DFT results

With SevenNet-0 (machine-learned potential), we obtain for ZrC (P6/mmm) (on the lattice of ZrO) (remark: without LO-TO splitting) a highest zone-center phonon of 864 cm-1.

Calculations on Sc4Zr2Al2ON (No. 139) with PET-OMat-S (machine-learned potential) (remark: without LO-TO splitting) yield a highest zone-center phonon of 544 cm-1.

Calculations on β-Sn (No. 141) (+1% strain along [001], no Poisson relaxation) with r²SCAN (remark: without LO-TO splitting) yield a highest zone-center phonon of 125 cm-1. Experiment gives unstrained Sn (β-Sn, I41/amd) a highest zone-centre phonon of 132.5 cm⁻¹ (Γ5 mode, neutron scattering).

With GGA-PBEsol, we obtain for Co2ZnSn (No. 225) ((110) plane strained biaxially by +2.4%, remaining dimensions unchanged) (remark: without LO-TO splitting) a highest zone-center phonon of 219 cm-1.

With r²SCAN, we obtain for GeS2 (No. 33) (remark: without LO-TO splitting) a highest zone-center phonon of 420 cm-1.

Calculations on TaS2 (No. 164) (lattice parameters set to TaSe2 values) with HSE06+D3(BJ) (remark: without LO-TO splitting) yield a highest zone-center phonon of 380 cm-1. When unstrained TaS2 (2H, P63/mmc) is measured, the highest zone-centre phonon is 400 cm⁻¹ (Raman spectroscopy).

Calculations on Mg3SnO (No. 221) (lattice parameters set to Mg3GeO values) with vdW-DF2 (remark: without LO-TO splitting) yield a highest zone-center phonon of 382 cm-1.

Calculations on NaLiBe2Bi2 (No. 164) with PET-OMAD-S (machine-learned potential) (remark: without LO-TO splitting) yield a highest zone-center phonon of 427 cm-1.